First-principles data

Calculations on the (11-20) surface of Ba2AuSi (R3m) (4.4 Å film) with HSE06 yield a calculated band gap of 0.00 eV.

Calculations on PbGe₂F₆ (C2/m) with HSE06 yield a calculated band gap of 4.32 eV.

With HISS, we obtain for the CsRb₂MgBr₅(100) surface (Immm) (5.2 Å film) a calculated band gap of 5.27 eV.

With vdW-DF2, we obtain for the Zr₂ZnIn(110) surface (Pmmm) (9.9 Å film) a calculated band gap of 0.00 eV.

Calculations on MoRh₃Zn₂ (P4/mmm) with HSE06 yield a calculated band gap of 0.00 eV.

With r²SCAN, we obtain for ordered Mg₀.₄Cd₀.₆Te (R3m) a calculated band gap of 1.65 eV. In experiments on Mg0.4Cd0.6Te (alloy, F-43m), the band gap is 2.35 eV (film, 5 K).

Calculations on La₁₀ZnAgPb₆ (P-31m) with HSE06 yield a calculated band gap of 0.00 eV.

With HISS, we obtain for the (10-10) surface of Ti3Cu4Si2 (P-62m) (5.2 Å film) a calculated band gap of 0.00 eV.

With HSE06, we obtain for the 9R Cu(10-11) surface (10.8 Å film) a calculated band gap of 0.00 eV. In experiments on bulk Cu (Fm-3m), the band gap is 0 eV (a metal, no gap).

Calculations on GeSbTe₃ (R-3) with optB86b-vdW yield a calculated band gap of 0.18 eV.

Calculations on the (001) surface of RhPt2Pd8 (C2/m) (17.7 Å film) with HSE06 yield a calculated band gap of 0.00 eV.

With HSE06, we obtain for the (11-20) surface of CaPtP (P-6m2) (16.1 Å film) a calculated band gap of 0.00 eV.